Calculations on Ag3 F12 Fe4 Na1 (space group Pm) with PBE+U yield a lattice parameter a of 5.686 Å, a lattice constant b of 8.205 Å, a c-axis length of 5.761 Å and a conventional-cell β of 90.20 degrees.
Calculations on N2 Nb1 Ta1 (space group C2/m) (P = 6 GPa) with r2SCAN yield a lattice parameter a of 10.30 Å, a lattice constant b of 3.078 Å, a c-axis length of 5.424 Å, a calculated density of 11.80 g/cm3, an average distance from each atom to its closest neighbor of 2.131 Å and a minimum first-shell distance around Ta of 2.059 Å.
Calculations on Mo3 Re1 S8 (space group Pmm2) (ε_biax = -2% in the (010) plane) with PBE+D3(BJ) yield a lattice parameter a of 3.071 Å, a lattice constant b of 12.17 Å, a c-axis length of 5.343 Å, a calculated density of 6.075 g/cm3, an average distance from each atom to its closest neighbor of 2.384 Å and a minimum first-shell distance around S of 2.368 Å.
Calculations on O4 V1 W1 (space group Cmmm) (P = 8 GPa) with PBEsol yield a lattice parameter a of 6.591 Å, a lattice constant b of 6.727 Å, a c-axis length of 2.701 Å, a calculated density of 8.286 g/cm3, an average distance from each atom to its closest neighbor of 1.910 Å and a mean distance between the vanadium site and the 6 closest atoms of 1.913 Å.
With r2SCAN, we obtain for In6 Se7 (space group P2_1/m) (ε_biax = +1.6% in the (001) plane) a lattice parameter a of 9.682 Å, a lattice constant b of 4.162 Å, a c-axis length of 17.64 Å, a calculated density of 5.917 g/cm3, an average distance from each atom to its closest neighbor of 2.727 Å and a minimum first-shell distance around In of 2.644 Å. When In6 Se7 (P21/m) is measured, a = 9.433 Å (on the paper's own axes).
With rev-vdW-DF2, we obtain for Al2B2N3P (space group Pmm2) (at 2 GPa) a lattice parameter a of 2.997 Å, a lattice constant b of 5.946 Å, a c-axis length of 5.343 Å, a calculated density of 2.591 g/cm3 and an average distance from each atom to its closest neighbor of 1.603 Å.
With PBEsol, we obtain for wurtzite ZnTe (space group P6_3mc) (ε_biax = +1.5% in the (0001) plane) a lattice parameter a of 4.345 Å, a c-axis length of 6.989 Å, a calculated density of 5.609 g/cm3, an average distance from each atom to its closest neighbor of 2.638 Å, a minimum first-shell distance around Te of 2.638 Å and a distance from tellurium to the furthest atom in its first coordination sphere of 2.651 Å. Experiment gives unstrained ZnTe (wurtzite, P63mc) a = 4.31, c = 7.09 Å (298 K). Experiment gives unstrained ZnTe (zincblende, F-43m) a density of 5.64 g/cm³.
With PBEsol, we obtain for Hf1 O8 Zr3 (space group P-4m2) (ε_biax = +3% in the (110) plane) a lattice parameter a of 3.606 Å, a c-axis length of 10.64 Å, a calculated density of 6.970 g/cm3, an average distance from each atom to its closest neighbor of 2.066 Å, a minimum first-shell distance around O of 2.066 Å and a distance from oxygen to the furthest atom in its first coordination sphere of 2.068 Å.
With PBE, we obtain for C4 Ge1 Si5 (space group Cm) a lattice parameter a of 17.33 Å, a lattice constant b of 3.199 Å, a c-axis length of 4.668 Å, a calculated density of 3.476 g/cm3, an average distance from each atom to its closest neighbor of 1.855 Å and a conventional-cell β of 105.4 degrees.
Calculations on C3 Mo2 Nb3 Ti1 (space group P3m1) with r2SCAN yield a lattice parameter a of 3.091 Å, a c-axis length of 14.51 Å, a calculated density of 7.669 g/cm3 and an average distance from each atom to its closest neighbor of 2.153 Å.
With PBEsol, we obtain for hexagonal diamond Sn (ε_biax = -2% in the (11-20) plane) a lattice parameter a of 4.560 Å, a c-axis length of 7.424 Å, a calculated density of 5.798 g/cm3, an average distance from each atom to its closest neighbor of 2.797 Å, a minimum first-shell distance around Sn of 2.797 Å and a distance from tin to the furthest atom in its first coordination sphere of 2.812 Å. When unstrained Sn (A5, I41/amd) is measured, the density is 7.3 g/cm³ (298 K).
With PBEsol, we obtain for Ba3 N4 O9 Si6 (space group P3) (ε_biax = -3% in the (0001) plane) a lattice parameter a of 7.057 Å, a c-axis length of 6.966 Å, a calculated density of 4.314 g/cm3, an average distance from each atom to its closest neighbor of 1.784 Å, a minimum first-shell distance around Ba of 2.596 Å and a distance from barium to the furthest atom in its first coordination sphere of 3.215 Å.